Compound  Symmetry  System  Theory  Remark  Ionization potential (IP) [eV]  experiment
corundum-type In2O3  R-3c  (0001) surface, 9.8 Å film  DFT-PBE  -  6.42  In2O3 (Ia-3): ionisation energy = 8.15 eV
rhombohedral AsSbSe2Te  R3m  nanosheet, number of layers: 1  DFT (LDA)  doubtful  5.50  -
rhombohedral Mg2SiSe6S  R3  nanosheet, 2L  DFT (LDA)  doubtful  5.34  -
rhombohedral BaPbSSe(11-20) slab  R3m  t_film = 9.0 Å  WC  -  3.85  -
monoclinic LiPbOI(010) slab  C2/m  t_film = 4.1 Å  r2SCAN+rVV10  -  5.51  -
ε-GaSe  -  nanosheet, 4L  HSE06@PBE  -  5.57  GaSe (P-6m2): ionisation energy = 5.4 eV (ultraviolet photoemission in ultrahigh vacuum)
tetragonal Ga3As2P(100) slab  I-4m2  t_film = 10.0 Å  DFT-r2SCAN  -  5.25  -
K3Na2Cl5  Immm  (010) surface, 12.1 Å film  HSE06@PBE  -  7.32  -
monoclinic CaCdBr4  C2/m  nanosheet, 2L  HSEsol  -  8.22  -
orthorhombic Ga2AlSb3(110) slab  C2221  t_film = 5.8 Å  r2SCAN+D3(BJ)-ATM  -  4.53  -
monoclinic CsGeBr2Cl(010) slab  Cm  t_film = 8.0 Å  DFT-PBE  -  6.00  -
cubic C(111) slab  Fd-3m  10.3 Å layer with hydrogen surface passivation  optB88-vdW  -  3.68  -
hexagonal WO2  P63/mmc  nanosheet, 2L  PBE0@PBE  -  6.93  -
Ga2SeS  P-3m1  sheet, 1 layer  DFT-PBE  doubtful  5.93  -
tetragonal LaSi2TaO8(100) slab  I-4m2  t_film = 6.9 Å  DFT-PBE  -  7.16  -
rock-salt BaS  Fm-3m  (110) surface, 13.7 Å film  BLYP+D3(BJ)  -  3.10  BaS (cubic, Fm-3m): ionisation energy = 4.9 eV (298 K, photoelectric threshold)
In3AlGa2P3As3  P31m  (10-10) surface, 18.5 Å film  DFT-PBEsol  -  4.79  -
stishovite (SiO2)  -  (100) slab, t_film = 19.0 Å  DFT-PBE  -  8.35  SiO2 (amorphous): ionisation energy = 9.4 eV
rhombohedral SnSb2Te4  R-3m  nanosheet, 2L  optB88-vdW  -  4.95  -
orthorhombic Si2P2O(010) slab  Cmc21  t_film = 9.5 Å  DFT-PBE  -  5.24  -
rhombohedral CdInAlO4(11-20) slab  R3m  t_film = 8.3 Å  DFT-PBEsol  -  5.95  -
orthorhombic LiC(010) slab  Immm  t_film = 7.2 Å  DFT-r2SCAN  -  6.42  -
hexagonal Li3P(10-10) slab  P63/mmc  t_film = 14.6 Å  DFT-HSE06  -  4.17  -
orthorhombic Y4InN5(010) slab  Immm  t_film = 7.3 Å  optB88-vdW  -  3.71  -
ScBi2SbTe6  -  nanosheet  DFT-PBEsol  doubtful  5.01  -
monoclinic LiPO2H2  C2/m  nanosheet, 2L  HSE06@PBE  -  7.45  -
phenacite-type Ge3N4(0001) slab  -  t_film = 6.2 Å  WC  -  6.23  -
rhombohedral Sb2STe2  R3m  nanosheet, number of layers: 1  r2SCAN+D3(BJ)  doubtful  4.95  -
hexagonal InAlO3(10-10) slab  P63/mmc  t_film = 5.6 Å  DFT-PBEsol  -  6.09  -
TiO2-II(010) slab  -  t_film = 8.4 Å  DFT-PBE  -  7.13  TiO2 (anatase, I41/amd): ionisation energy = 7.3 eV (valence band maximum relative to vacuum)
wurtzite CdS(10-10) slab  P63mc  t_film = 14.5 Å  DFT-r2SCAN  -  6.21  CdS (P63mc): ionisation energy = 7.26 eV (photoemission)
orthorhombic WMoS4  Pmmn  nanosheet, 2L  rev-vdW-DF2  -  5.64  -